Crystal, Symmetry, System, Method, Result, experiment
Rb2MoF6, I4/m, -, r2SCAN+U, V/N 19 Å^3/atom, -
Cs₃MnF₅, P4/mmm, compare: mixture, PBEsol against the same mixture, PBEsol energy relative to the mixture of competing phases 3 meV/atom, -
TlAuSe₂, P4/mbm, -, r2SCAN meta-GGA, magnetic moment per atom 0.0 μ_B/atom, -
TaPt, Pmma, -, DFT (PBE), incompressibility 245 GPa, -
niobium(III) oxide (Nb₂O₃), C2/c, -, r2SCAN+D4, magnetic moment per atom 0.0 μ_B/atom, -
Mg₂Hf₃Ta₂O₁₃, P1, -, DFT (PBE), V/N 11 Å^3/atom, -
uranium oxysulfide (UOS), P4/nmm, -, r2SCAN+rVV10, V/N 16 Å^3/atom, "volume = 16.43 Å³/atom (100 K, diffraction)"
LiIrO₃, C2/m, -, r2SCAN meta-GGA, magnetic moment per atom 0.0 μ_B/atom, -
RbFe₂OF₅, Imma, -, r2SCAN+U, magnetic moment per atom 0.0 μ_B/atom, -
TlBa2TaO6, Fm-3m, -, HSE06 hybrid DFT, computed energy gap 4.1 eV, -
La₂FeO₂S₂, Ibam, "double counting: following, kelvin: 600", PBEsol+DMFT at 600 K, magnetic-ion share of the DOS at whichever edge of that gap has the smaller share 63 %, -
Rb₂OsO₃, P6₃/m, -, r2SCAN meta-GGA, maximum on-site magnetic moment 0.70 μB; saturation magnetization 0.00 T; energy of the lowest non-ferromagnetic order relative to the ferromagnetic state -1 meV per magnetic atom, -
Re₅MnB₂, Amm2, -, r2SCAN meta-GGA, maximum on-site magnetic moment 2.67 μB; saturation magnetization 0.00 T; magnitude of the spin polarisation of the Fermi-level density of states 0.0 %; energy of the lowest non-ferromagnetic order relative to the ferromagnetic state -10 meV per magnetic atom, -
YAlC, P4/nmm, -, r2SCAN meta-GGA, modulus of elasticity in shear 77 GPa; modulus of elasticity 187 GPa, -
Ca₃Lu₂Ge₃, P6₃/mcm, -, r2SCAN meta-GGA, formation enthalpy -0.7 eV/atom, -
TlLuMg₃S₅, R3m, -, r2SCAN+rVV10, formation enthalpy -1.6 eV/atom, -
Ta₄Ir₅P₅, I4̄, -, r2SCAN meta-GGA, magnetic moment per atom 0.0 μ_B/atom, -
TlFe(SO₄)₂, P3̄, -, r2SCAN meta-GGA, ρ 4.41 g/cc; energy above the convex hull of competing phases -30 meV/atom; E_coh per atom 4.45 eV/atom, -
potassium yttrium carbonate (KY(CO₃)₂), P6̄, -, r2SCANh, V/N 14 Å^3/atom, -
UFeAl, P6̄2m, -, r2SCAN meta-GGA, magnetic moment per atom 0.2 μ_B/atom, -
cesium hexafluorohafnate (Cs₂HfF₆), R3̄, -, DFT-LDA, magnetic moment per atom 0.0 μ_B/atom, -
TiPtGa, P6₃/mmc, -, r2SCAN meta-GGA, V/N 15 Å^3/atom, -
YU₄N₅, P4/nmm, no spin, r2SCAN meta-GGA, V/N 14 Å^3/atom, -
O3-NaTiO₂, R3̄m, -, DFT (PBE), V/N 11 Å^3/atom, -